Simulation summary

Fe14CoGe [Cmmm], (0 0 1) surface by r²SCAN -> surface formation energy 2.2 J/m2
Ca12Ag5In [Immm] by r²SCAN -> formation enthalpy -0.3 eV per atom
Li3BN2 [P42/mnm] by r²SCAN+rVV10 -> minimum energy separation to the next conduction band for states near the CBM 0.00 eV, smallest principal value of the conduction-band effective mass tensor 0.58 mₑ, heaviest principal electron mass 0.87 mₑ, energy separation between the CBM and the opposite-spin conduction band edge 0.00 eV, energy separation to the next conduction band at the CBM 0.34 eV, minimum splitting between the top two valence bands near the VBM 0.00 eV
ordered Cs2Hg0.875Zn0.125IBr3 [Cm] by HSEsol -> magnetic moment per atom 0.0 μB/atom
RbNaPrNbO5 [P4/nmm] by HSE06 (remark: 4f levels left out) -> calculated direct band gap 4.87 eV
Sr2O(CN2) [R-3m] by r²SCAN+rVV10 -> magnetic moment per atom 0.0 μB/atom
YScSe2 [R3m], point defect V_Sc^× by r²SCAN+rVV10 -> net magnetic moment of the vacancy supercell relative to the pristine supercell 1.3 Bohr magnetons
Sr2SiSe4 [Ama2], (1 1 0) surface by r²SCAN+rVV10 -> surface formation energy 0.5 J/m2
VMn [Pm-3m] by r²SCAN -> compression modulus 91 GPa
GdNi4B [P6/mmm], (10-11) surface by r²SCAN -> WF 3.7 eV
InP3O9 [P-1] by HSE06 -> V/N 16 Å³ per atom; vs experiment: InP3O9 (Cc): volume = 13.12 Å³/atom (diffraction)
Sr2IrZn [R3m], (0001) surface, slab: large by RPBE -> adsorption energy of CO calculated with the RPBE functional -1.15 eV
Fe7Ga3 [C2/m], (2 0 -1) surface by r²SCAN -> WF 4.5 eV
Ca3Au4In7 [C2/m] by r²SCAN -> magnetic moment per atom 0.0 μB/atom
MnIn31Te16S32 [Cm] by r²SCAN+rVV10 -> crystal density 4.50 g cm⁻³, formation energy with respect to competing phases 53 meV per atom, cohesive energy Ec 3.41 eV per atom
InAlO3 [P63/mmc], gap: HSE06, wavelength: 589, thickness: 500 by r²SCAN with independent particles and HSE06's gap, at 589 nm -> refractive index n at 589 nm (below the direct band gap) 1.87, birefringence Δn at 589 nm for a photon energy below the direct gap 0.042
AgAl3As2Te2 [P-4m2] by HSE06 -> calculated direct band gap 1.66 eV
palladium nitrate (Pd(NO3)2) [P21/c] by r²SCAN+rVV10 -> magnetic moment per atom 0.0 μB/atom
Zr2Ni2Si3 [Cmcm] by r²SCAN -> formation enthalpy -0.8 eV per atom
Ti7RuO16 [Immm] by r²SCANh -> V/N 10 Å³ per atom
BaNb7O9 [P4/mmm], point defect Si_i by r²SCAN -> binding energy Eb of one inserted Si atom -4.28 eV, effective volume of one added silicon atom 20.3 Å³, Δμ_tot of the cell upon incorporation of a single Si atom 0.00 Bohr magnetons
Sr8Ga8O19 [Cm] by G0W0@r²SCAN, before the exciton -> one-shot GW bandgap before subtracting the exciton binding energy 3.95 eV
Nd2Rh4In3 [Cmce], point defect V_In^× by r²SCAN (remark: 4f moments left out) -> net magnetic moment of the vacancy supercell relative to the pristine supercell 0.00 Bohr magnetons
Nb3Ru4Zn [P4/mmm], (1 1 1) surface by r²SCAN -> surface formation energy 2.6 J/m2